Computed values

Calculations on AuCu3Li4 (#123) with SG4 yield a formation enthalpy of -0.09 eV atom⁻¹. Calculations on BaSb (#187) with SG4 (remark: doubtful: the gap is so narrow that the bands may be crossed or inverted) yield a calculated band-gap energy of 0.07 eV. With LDA (VWN), we obtain for TiAs (#187) a magnetic moment of 0.28 μB/atom. With SOGGA, we obtain for Zr2AgCu (#123) (remark: without LO-TO splitting) a maximum zone-center phonon frequency (no LO-TO splitting) of 197 cm⁻¹. Calculations on InGa3P4 (#6) (under an applied pressure of 3 GPa) with DFT (r2SCAN) yield a lowest optical phonon frequency at Γ (imaginary shown as negative) of 57.79 cm⁻¹. Calculations on ZrTi3Co4Si4 (I4mm) with SCAN (remark: doubtful: it includes the strain energy of another functional's geometry) yield an alloy formation enthalpy from the P4/nmm parent compounds ZrCoSi and TiCoSi of 17.86 meV per atom. With HSEsol, we obtain for CuAl2-type FeGe2 ((110) in-plane biaxial strain of +2.4%) a calculated band-gap energy of 0.00 eV. In experiments on unstrained FeGe2 (I4/mcm), the band gap is 0 eV (metallic, no gap). With HISS, we obtain for Ti2AlC (R-3m) (-1.5% biaxial strain in the (11-20) plane) a V/N of 13.3 Å³ per atom.